Benchmark for CsU2O4F5 (Cmcm)

### Volume
| source | value | notes |
|---|---|---|
| r2SCAN | 19.14 Å³/atom | calculated |
| measured | 18.56 Å³/atom | 293 K, diffraction |